[GGA-PBEsol] CuAu-ordered copper indium sulfide: atomic volume = 21 Å3/atom [experiment: CuInS2 (I-42d): volume = 21.20 Å³/atom (diffraction)]
[r²SCAN] Ga2In3Sn2 [C2/m]: atomic volume = 24 Å3/atom
[GGA-PBEsol] pyrite-type MgTe2 [Pa-3]: atomic volume = 28 Å3/atom [experiment: volume = 28.89 Å³/atom (diffraction)]
[r²SCAN] BGa3N4 [P-43m]: atomic volume = 10 Å3/atom
[GGA-PBEsol] SnTe4Zn2 [Fmm2]: atomic volume = 31 Å3/atom
[GGA-PBEsol] AgF5K [C2/m]: atomic volume = 15 Å3/atom
[GGA-PBEsol] SrMgZnGa2 [I-4m2]: atomic volume = 21 Å3/atom
[r2SCAN+D3(BJ)] F2HfO6P2 [P-3m1]: atomic volume = 13 Å3/atom
[r²SCAN] Zr2Ga [P63/mmc]: atomic volume = 20 Å3/atom [experiment: Zr2Ga (I4/mcm): volume = 20.39 Å³/atom (diffraction)]
[SevenNet-0 (machine-learned potential)] Mo4Ta5V [P4/mmm]: atomic volume = 17 Å3/atom
[GGA-PBEsol] B20 RuGe [P213]: atomic volume = 14 Å3/atom
[r²SCAN] Cu4Cd2Si2Te3S5 [Pm]: atomic volume = 22 Å3/atom
[GGA-PBEsol] CoPt2Sc [P4/mmm]: atomic volume = 15 Å3/atom
[r²SCAN] Ta6Mo5Co [Immm]: atomic volume = 16 Å3/atom
[r²SCAN] AgLa2Mg4Pt [Amm2]: atomic volume = 24 Å3/atom
[r²SCAN] AsC6SbTi8 [P2/m]: atomic volume = 12 Å3/atom